Sc3InGa2N6 (P3m1) (-1.2% biaxial strain in the (0001) plane) was studied in r2SCAN+rVV10+SOC, where its volume equals 10.6 Å³/atom. Ti3VO8 (Cm) (-3% biaxial strain in the (001) plane, other dimensions held) was studied in DFT (r2SCAN), where its mean distance to the nearest neighbour equals 1.808 Å, its shortest distance from V to its first shell of neighbours equals 1.663 Å and its longest distance from V to its first shell of neighbours equals 1.663 Å. KLiTe (P4/nmm) was studied in DFT (PBEsol), where its lowest optical phonon at the zone centre (negative if imaginary) equals 68.44 cm⁻¹, its mean electronic relative permittivity equals 4.596, its long-wavelength refractive index (mean over directions) equals 2.144 and its birefringence (extraordinary less ordinary index) equals -0.081. Within PET-MAD-S 1.6 (machine-learned potential), ZnGeN2 (R3m) (at 15 GPa) (remark: without LO-TO splitting) is found to have a highest zone-center phonon frequency of 865 cm-1. Measurements on ZnGeN2 (Pna21) at ambient pressure find a highest zone-centre phonon of 785.9 cm⁻¹ (single crystal, polarized micro-Raman). Within DFT (r2SCAN), Fe6PtCu (P4/mmm) (on the lattice of Fe6PtAu) is found to have a net magnetic moment of 2.21 μB/atom. Within r2SCAN+D3(BJ), Mo2SSe2Te (P21/m) (+2.4% biaxial strain in the (001) plane) is found to have a hole mass (harmonic mean over directions) of 0.902 m_e, an energy relative to the unstrained cell of 14.74 meV/atom and a mean in-plane stress, positive in tension of 4.551 GPa. HfZr3C2N2 (Cm) was studied in PET-MAD-S 1.6 (machine-learned potential), where its lowest optical phonon at the zone centre (negative if imaginary) equals 129.9 cm⁻¹. monoclinic HfO2 (-1.5% biaxial strain in the (100) plane, other dimensions held) was studied in optB86b-vdW (remark: doubtful), where its hole mass (harmonic mean over directions) equals 2.529 m_e. AuPtAl4 (Cccm) was studied in PET-OMat-S (machine-learned potential), where its shear modulus (Hill average) equals 22.81 GPa and its Young's modulus (Hill average) equals 64.22 GPa. NaAg3I4 (P-43m) (+1.5% biaxial strain in the (001) plane) was studied in DFT (PBEsol), where its theoretical smallest direct gap equals 1.642 eV. Within PET-MAD-S 1.6 (machine-learned potential), WVC2 (Pmm2) (-0.75% biaxial strain in the (100) plane) is found to have a volume of 9.7 Å³/atom. Li2TaNbO6 (R-3) was studied in DFT (LDA), where its formation energy equals -3.00 eV/atom. ZrTi3Si4 (Pm) was studied in optB88-vdW, where its density of states within about 0.2 eV of the Fermi level equals 0.320 states/eV per atom. NbW2CN2 (P-6m2) (-1.6% biaxial strain in the (0001) plane) was studied in DFT (PBE), where its density of states within about 0.2 eV of the Fermi level equals 0.287 states/eV per atom. Ag3Cu3N2 (P-4m2) (+1.5% uniaxial strain along [110], other dimensions held) was studied in DFT (PBE), where its mean electron effective mass equals 0.61 m_e. cubic perovskite PbHfO3 (started as Pmmm) was studied in DFT (LDA), where its formation energy equals -2.89 eV/atom. Within DFT (PBE), HfZrO4 (Pc) (-0.5% uniaxial strain along [100]) is found to have a lattice constant a of 5.150 Å, a lattice constant b of 5.237 Å, a lattice constant c of 5.366 Å, a density of 7.765 g/cm³, a mean distance to the nearest neighbour of 2.089 Å and a shortest distance from Zr to its first shell of neighbours of 2.052 Å. Within DFT (LDA), PtRuNi2Si4 (Pm) (+1.6% biaxial strain in the (001) plane) is found to have a density of states within about 0.2 eV of the Fermi level of 0.322 states/eV per atom, an energy relative to the unstrained cell of 6.214 meV/atom and a mean in-plane stress, positive in tension of 4.795 GPa. Mn4ZnO8 (C2/m) was studied in DFT (PBE), where its formation energy equals -1.59 eV/atom. A sheet of NbWTe4 (+3% uniaxial strain in its plane, at right angles to a shortest lattice vector) was studied in DFT (PBE), where its density of states within about 0.2 eV of the Fermi level equals 0.694 states/eV per atom, its energy relative to the unstrained cell equals 7.662 meV/atom and its uniaxial stress, positive in tension equals 2.045 N/m. TiO2 (Pnma) was studied in DFT (PBEsol) (remark: without LO-TO splitting), where its highest zone-center phonon frequency equals 1006 cm-1. In the lab, TiO2 (rutile, P42/mnm) shows a highest zone-centre phonon of 826 cm⁻¹ (Raman-active B2g mode). Within DFT (LDA), Zr5C2N3 (R-3m) is found to have a volume of 11.9 Å³/atom. BiIn3O6 (R3) (+1% biaxial strain in the (11-20) plane) was studied in DFT (PBEsol), where its lattice constant c equals 14.88 Å, its density equals 7.855 g/cm³, its mean distance to the nearest neighbour equals 2.164 Å, its shortest distance from O to its first shell of neighbours equals 2.123 Å, its longest distance from O to its first shell of neighbours equals 2.449 Å and its strain normal to the (11-20) plane equals -0.991 %. tetragonal ZrO2 (-2% biaxial strain in the (110) plane) was studied in HSE06@PBE, where its theoretical smallest direct gap equals 6.034 eV. Measurements on ZrO2 (tetragonal, P42/nmc) find a smallest direct gap of 5.87 eV (film, nanostructure, 5 nm layers in Al2O3 nanolaminate, Al2O3 absorption subtracted, optical transmission and reflection). ScTaO4 (Cmc2_1) was studied in DFT (r2SCAN) (remark: doubtful), where its mean electron effective mass equals 2.11 m_e. TiMoCo4 (F-43m) (+1.5% uniaxial strain along [111]) was studied in TPSS, where its density of states within about 0.2 eV of the Fermi level equals 1.735 states/eV per atom. zinc-blende MgSe (F-43m) was studied in MACE-MPA-0 (machine-learned potential), where its volume equals 27.1 Å³/atom. Within DFT (LDA), PbSi5C6 (P3m1) is found to have a density of states within about 0.4 eV of the Fermi level of 0.045 states/eV per atom. Cs2YAgCl6 (I4/mmm) was studied in PET-OMat-S+D3(BJ) (machine-learned potential), where its volume equals 30.5 Å³/atom. InGaS3 (P6_3/mmc) was studied in DFT (PBE) (remark: doubtful: it includes the strain energy of another functional's geometry), where its formation energy equals -0.46 eV/atom. TiSn3S2Se6 (P3m1) (at 3 GPa) was studied in PBE+D3(BJ), where its change in volume equals -6.893 %. Rb2CaHfSe4 (C2/m) was studied in DFT (PBE), where its volume equals 29.8 Å³/atom.